First-principles data

- TiCr5 (C2/m), -0.8% biaxial strain in the (010) plane: DFT-r2SCAN (remark: without LO-TO splitting) highest zone-center phonon 370 cm⁻¹
- MoNaCl$_{6}$ (R-3): PET-OMat-S (machine-learned potential) (remark: without LO-TO splitting) highest zone-center phonon 345 cm⁻¹
- half-Heusler TiPtGe (F-43m), +1.6% biaxial strain in the (001) plane: DFT-r2SCAN (remark: without LO-TO splitting) highest zone-center phonon 251 cm⁻¹
- Sn$_{2}$MgCaO$_{6}$ (Imm2): DFT-r2SCAN (remark: without LO-TO splitting) highest zone-center phonon 749 cm⁻¹
- BaSrPd2As2 (P-3m1): MACE-MPA-0 (machine-learned potential) (remark: without LO-TO splitting) highest zone-center phonon 157 cm⁻¹
- Ni$_{2}$Ti (Cmcm), uniaxial strain ε = +1% along [010]: SevenNet-0 (machine-learned potential) (remark: without LO-TO splitting) highest zone-center phonon 276 cm⁻¹
- Ir$_{5}$Re (Cmmm), ε$_{biax}$ = +3% in the (001) plane: DFT-r2SCAN (remark: without LO-TO splitting) highest zone-center phonon 188 cm⁻¹
- layered hexagonal MoMgN$_{2}$, uniaxial [0001] strain of +2%, laterally clamped: DFT-PBEsol (remark: without LO-TO splitting) highest zone-center phonon 762 cm⁻¹
- AlGa$_{4}$Ni$_{6}$Si (I4/mmm): DFT-PBEsol (remark: without LO-TO splitting) highest zone-center phonon 357 cm⁻¹
- Sb$_{4}$Se$_{3}$ (R-3m), at 1 GPa: r2SCAN+D3(BJ) (remark: without LO-TO splitting) highest zone-center phonon 202 cm⁻¹
- MoCo$_{2}$VTa$_{2}$ (C2/m): DFT-PBEsol (remark: without LO-TO splitting) highest zone-center phonon 347 cm⁻¹
- Pd$_{2}$RbCs$_{3}$Te$_{4}$ (C2), at 2 GPa: DFT-r2SCAN (remark: without LO-TO splitting) highest zone-center phonon 202 cm⁻¹
- SnCdPb$_{3}$S$_{5}$ (R3m), uniaxial [0001] strain of +1%, laterally clamped: DFT-PBEsol (remark: without LO-TO splitting) highest zone-center phonon 239 cm⁻¹
- B2 CoGa (Pm-3m), +1% uniaxial strain along [001]: DFT-r2SCAN (remark: without LO-TO splitting) highest zone-center phonon 246 cm⁻¹
- GaNb (Cmcm): DFT-HSE06 (remark: without LO-TO splitting) highest zone-center phonon 305 cm⁻¹
- NiSiO$_{3}$ (R-3): DFT-r2SCAN (remark: without LO-TO splitting) highest zone-center phonon 790 cm⁻¹
- La4Pd3O8 (I4/mmm), +1.6% biaxial strain in the (001) plane: DFT-PBEsol (remark: without LO-TO splitting) highest zone-center phonon 542 cm⁻¹
- 3R-MoSe2 (R3m): PET-OMAD-S+D3(BJ) (machine-learned potential) (remark: without LO-TO splitting) highest zone-center phonon 354 cm⁻¹; vs lab value: MoSe2 (bilayer, P63/mmc): highest zone-centre phonon 354 cm⁻¹ (few layers, 2 layers, 4 K, near-resonant Raman)
- ZnCdSr (P4/nmm): PET-OMat-S (machine-learned potential) (remark: doubtful: it relaxed to a cell whose proportions differ from the given one's by over 8%; without LO-TO splitting) highest zone-center phonon 131 cm⁻¹
- NiZrO3 (R-3), +1.5% biaxial strain in the (10-10) plane: MACE-MPA-0 (machine-learned potential) (remark: without LO-TO splitting) highest zone-center phonon 611 cm⁻¹
- LiI (P-3m1), uniaxial strain ε = +0.5% along [1-100]: rVV10 (remark: without LO-TO splitting) highest zone-center phonon 289 cm⁻¹; vs lab value: LiI (Fm-3m): highest zone-centre phonon 144 cm⁻¹ (film, far-infrared transmission)
- ZnCd$_{4}$STe$_{4}$ (R3m), ε$_{biax}$ = -0.5% in the (11-20) plane: DFT-r2SCAN (remark: without LO-TO splitting) highest zone-center phonon 272 cm⁻¹
- PdMn$_{2}$Ge (P4/mmm): DFT-r2SCAN (remark: without LO-TO splitting) highest zone-center phonon 233 cm⁻¹
- Ga$_{2}$Mo$_{2}$LaC (P4/mmm), in the LaMo$_{2}$Si$_{2}$C lattice: PET-OMAD-S (machine-learned potential) (remark: without LO-TO splitting) highest zone-center phonon 582 cm⁻¹